First-principles data

When ordered CGe0.5Si0.5 (space group #156) is calculated with GFN1-xTB (tight binding), the volume is 12.6 Å³/atom.
When Sc2Zn2Sn (space group #65) is calculated with GGA-PBEsol, the volume is 18.6 Å³/atom.
When luzonite-type In0.25Ga0.75N is calculated with DFT-LDA, the volume is 12.3 Å³/atom.
When MoAl3 (space group #194) is calculated with EAM (force field), the volume is 17.2 Å³/atom. Experiment gives MoAl3 (Cm) a volume of 15.11 Å³/atom (diffraction).
We ran HSE06 hybrid DFT on YLaAl2Si2 (space group #164) and found that its volume is 21.4 Å³/atom.
When NaAlS2 (space group R-3m) is calculated with r2SCAN meta-GGA, the volume is 21.4 Å³/atom.
When CsNaSeF6 (space group #149) (+2% biaxial strain parallel to (0001)) is calculated with DFT-LDA, the volume is 19.2 Å³/atom.
We ran MACE-MPA-0+D3(BJ) (machine-learned potential) on BaPbI (space group #166) (uniaxial strain ∥ [11-20]: +3%) and found that its volume is 42.6 Å³/atom.